Simulation summary

Task: estimate the rev-vdW-DF2 result for CdCl2 (#166).
Answer: cell length a 3.859 Å, unit-cell parameter c 17.47 Å, crystallographic density Dx 4.053 g/cm³ and mean nearest-neighbor separation 2.657 Å
As measured, CdCl2 (R-3m) has a = 3.85, c = 17.46 Å (CdCl2 type) and a density of 4.047 g/cm³ (hexagonal, 298 K).

Q: What does PBE give for TbSc2NiC4 (C2/m)?
A: The cell length a is 12.77 Å, the b lattice parameter is 4.442 Å, the unit-cell parameter c is 7.104 Å and the angle between the a and c axes of the conventional cell is 106.0 deg.

Task: estimate the LDA result for β-Nb2N ((0001)-plane biaxial strain: -2.4%).
Answer: cell length a 5.111 Å, unit-cell parameter c 5.030 Å, crystallographic density Dx 8.749 g/cm³, mean nearest-neighbor separation 2.116 Å, shortest bond length from N to its first coordination sphere 2.115 Å and distance from nitrogen to the furthest atom in its first coordination sphere 2.122 Å
Experiment gives unstrained Nb2N (P-31m) a = 5.267, c = 4.987 Å. Experiment gives unstrained Nb2N (hexagonal close-packed, P63/mmc) a density of 8.31 g/cm³.

Task: estimate the r2SCAN result for 27R-SiC (R3m) (+2% biaxial strain in the (0001) plane).
Answer: cell length a 3.139 Å, unit-cell parameter c 67.76 Å, crystallographic density Dx 3.110 g/cm³, mean nearest-neighbor separation 1.894 Å, shortest bond length from C to its first coordination sphere 1.891 Å and distance from carbon to the furthest atom in its first coordination sphere 1.915 Å
In experiments on unstrained SiC (27R, R3m), a = 3.08, c = 68 Å and the density is 3.21 g/cm³.

Task: estimate the PBE+D3(BJ) result for W2S3Se (P3m1).
Answer: cell length a 3.184 Å, unit-cell parameter c 12.30 Å, crystallographic density Dx 8.348 g/cm³, mean nearest-neighbor separation 2.430 Å, shortest bond length from S to its first coordination sphere 2.406 Å and distance from sulfur to the furthest atom in its first coordination sphere 2.414 Å

Task: estimate the LDA result for Lu2GaScO6 (#187).
Answer: cell length a 3.447 Å, unit-cell parameter c 11.79 Å, crystallographic density Dx 7.672 g/cm³, mean nearest-neighbor separation 2.012 Å, shortest bond length from Ga to its first coordination sphere 1.874 Å and distance from gallium to the furthest atom in its first coordination sphere 1.990 Å

Q: What does PBE give for SnGe2N4 (#160)?
A: The cell length a is 6.064 Å, the unit-cell parameter c is 15.02 Å, the crystallographic density Dx is 6.667 g/cm³ and the mean nearest-neighbor separation is 2.003 Å.

Q: What does rev-vdW-DF2 give for AgInClBr (#38) (-1.5% axial strain in the [100] direction)?
A: The cell length a is 3.886 Å, the b lattice parameter is 4.104 Å, the unit-cell parameter c is 13.93 Å, the crystallographic density Dx is 5.053 g/cm³, the mean nearest-neighbor separation is 2.783 Å and the shortest bond length from Ag to its first coordination sphere is 2.613 Å.

Q: What does r2SCAN give for ZrWSn2S8 (C2/m)?
A: The cell length a is 12.67 Å, the b lattice parameter is 7.440 Å, the unit-cell parameter c is 7.149 Å, the crystallographic density Dx is 4.525 g/cm³, the mean nearest-neighbor separation is 2.482 Å and the angle between the a and c axes of the conventional cell is 123.1 deg.

Task: estimate the rVV10 result for ordered W0.25Mo0.75Te2 (#44) ((010)-plane biaxial strain: -1.6%).
Answer: cell length a 3.541 Å, b lattice parameter 28.73 Å, unit-cell parameter c 6.134 Å, crystallographic density Dx 7.945 g/cm³, mean nearest-neighbor separation 2.755 Å and shortest bond length from W to its first coordination sphere 2.756 Å

Task: estimate the rVV10 result for GeSb2Se4 (I-4m2).
Answer: cell length a 5.799 Å, unit-cell parameter c 11.45 Å, crystallographic density Dx 5.452 g/cm³, mean nearest-neighbor separation 2.871 Å and minimum pair distance r_min around Ge sites 2.835 Å

Q: What does PBEsol give for AlBNAs (#25) (P = 12 GPa)?
A: The cell length a is 2.661 Å, the b lattice parameter is 3.520 Å, the unit-cell parameter c is 4.812 Å, the crystallographic density Dx is 4.669 g/cm³, the mean nearest-neighbor separation is 1.781 Å and the shortest bond length from N to its first coordination sphere is 1.549 Å.

Task: estimate the PBE+D3(BJ) result for WMoSe3Te (P3m1) (-2.25% uniaxial strain along [1-100]).
Answer: cell length a 3.281 Å, unit-cell parameter c 13.03 Å, crystallographic density Dx 8.692 g/cm³, mean nearest-neighbor separation 2.551 Å, shortest bond length from W to its first coordination sphere 2.522 Å and distance from tungsten to the furthest atom in its first coordination sphere 2.713 Å

Task: estimate the PBEsol result for Zn3InAlO6 (#160) (P = 10 GPa).
Answer: cell length a 3.220 Å, unit-cell parameter c 41.10 Å, crystallographic density Dx 5.856 g/cm³, mean nearest-neighbor separation 1.936 Å, shortest bond length from O to its first coordination sphere 1.883 Å and distance from oxygen to the furthest atom in its first coordination sphere 2.110 Å

Task: estimate the PBEsol result for InGa2AlSe6 (#146) ((0001)-plane biaxial strain: +0.8%).
Answer: cell length a 6.625 Å, unit-cell parameter c 17.57 Å, crystallographic density Dx 5.631 g/cm³, mean nearest-neighbor separation 2.561 Å, shortest bond length from Se to its first coordination sphere 2.540 Å and distance from selenium to the furthest atom in its first coordination sphere 2.807 Å

Q: What does r2SCAN give for AuIn4 (#68) ((010)-plane biaxial strain: -1%)?
A: The cell length a is 6.366 Å, the b lattice parameter is 12.22 Å, the unit-cell parameter c is 6.363 Å, the crystallographic density Dx is 8.805 g/cm³, the mean nearest-neighbor separation is 2.853 Å and the shortest bond length from Au to its first coordination sphere is 2.853 Å.